With PBE0, we obtain for GeHfO4 (Cmmm) a theoretical band gap of 3.90 eV.

With GGA-PBE, we obtain for CaCeZr2O7 (Imma) ((100)-plane biaxial strain: +3%, cell clamped out of plane) a mean in-plane stress, positive in tension of 8.857 GPa.

With r²SCAN, we obtain for Mo2Ru3 (P-3m1) (at 5 GPa) a volume of 14.3 Å³ per atom.

Calculations on a sheet of Sb2Se3 with PBE0@PBE yield an ionization potential of 5.71 eV.

With GGA-PBEsol, we obtain for FeCo2NiB2 (Cm) (+2% biaxial strain in the (010) plane) a spin polarisation near the Fermi level of -47.68 %, a largest spin moment on one atom of 1.994 μB and a mean in-plane stress, positive in tension of 7.185 GPa.

Calculations on Cs2TlNiF6 (Fm-3m) with HSE yield a net magnetic moment of 0.10 μB per atom.

With GGA-PBEsol, we obtain for InAuSb2 (P3m1) a lowest optical phonon at the zone centre (negative if imaginary) of 25.22 cm⁻¹.

Calculations on hcp cobalt metal (under 5 GPa pressure) with MEAM (force field) yield a volume of 10.8 Å³ per atom. Experimentally, Co (P63/mmc) at ambient pressure has a volume of 11.07 Å³/atom (diffraction).

With GGA-PBEsol, we obtain for MgZnO2 (P3m1) (P3m1 order with 17% unlike pairs) a formation energy of -2.10 eV per atom.

Calculations on MgHg4S5 (I-4) with PET-MAD-S 1.6 (machine-learned potential) yield a formation energy of -0.51 eV per atom.

With GGA-PBE, we obtain for L12 TaRh3 (Pm-3m) a lowest optical phonon at the zone centre (negative if imaginary) of 121.3 cm⁻¹.

Calculations on InAlPSb (P-4m2) (on the lattice of InAlAsSb) with GGA-PBEsol yield a lowest optical phonon at the zone centre (negative if imaginary) of 47.07 cm⁻¹.